Li₈Co₅Fe₃O₁₆ (space group P2/m) | r2SCAN+U | heat of formation -1.75 eV atom⁻¹
KCeMgBr6 (space group P-31c) | r2SCAN+U | potassium 3p occupation number per atom 6.0 | band center ε_3p − E_VBM of occupied K states -13.08 eV | cerium 5d occupation number per atom 1.6 | cerium 4f occupation number per atom 1.2 | band center ε_4f − E_VBM of occupied Ce states -0.13 eV | bromine 4p occupation number per atom 5.5
NaGaWO₅ (space group C2/c) | r2SCAN | mean Bader charge on sodium atoms 0.91 e | mean Bader charge on gallium atoms 1.98 e | mean Bader charge on tungsten atoms 3.23 e | mean Bader charge on oxygen atoms -1.22 e
K₃AcSb₂Se₆ (space group C2/m) | r2SCAN+rVV10 | E_above_hull 25 meV per atom | atomisation energy per atom 3.58 eV atom⁻¹ | density 4.80 g/cm³ | formation enthalpy with spin-orbit coupling -1.210 eV atom⁻¹
Mg₂CdTeSe₂ (space group Cmc2₁) | r2SCAN+rVV10 | electron m* (∥ c) 0.19 m₀ | a-axis electron effective mass 0.19 m₀ | effective mass of electrons along the crystallographic b axis 0.20 m₀
Cs2Sb2B2O7 (space group P-3m1) | HSE06 | calculated bandgap 4.18 eV
Sc3PdCu2Al3 (space group P-62m) | r2SCAN | Sc 3d PDOS at EF (states/eV/Sc atom) 0.76 | Pd 4d PDOS at EF (states/eV/Pd atom) 0.13 | Cu 3d PDOS at EF (states/eV/Cu atom) 0.095 | Al 3p PDOS at EF (states/eV/Al atom) 0.39
KBeVSe₃ (space group Cmcm) | r2SCAN | heat of formation -1.10 eV atom⁻¹
C₁₃H₁₃ClN₂O₂ (space group P2₁) | r2SCAN+rVV10 shifted to the HSE06 gap | static index of refraction (electronic only) 1.78 | electronic dielectric constant 3.17 | index of refraction at 589 nm 1.83 | Δn(λ → ∞) 0.289 | refractive-index anisotropy at 589 nm 0.327 | Abbe's number 22
KNa₄CuO₂Se (space group P4/mmm) | r2SCAN with spin–orbit coupling | spin splitting of the valence band 0.00 meV | valence-band spin-splitting constant 0.00 eV Å | spin splitting of the conduction band 0.00 meV | SOC-induced spin-splitting parameter α (conduction band) 0.00 eV Å
monoclinic FePO4 (space group P21/c) | r2SCAN+U | bulk modulus B0 59 GPa [experiment: FePO4 (P3121): bulk modulus 24.2 GPa (high-pressure neutron powder diffraction)]
HfMoO₄ (space group C2/m) | r2SCAN+U | elastic stiffness C46 10.3 GPa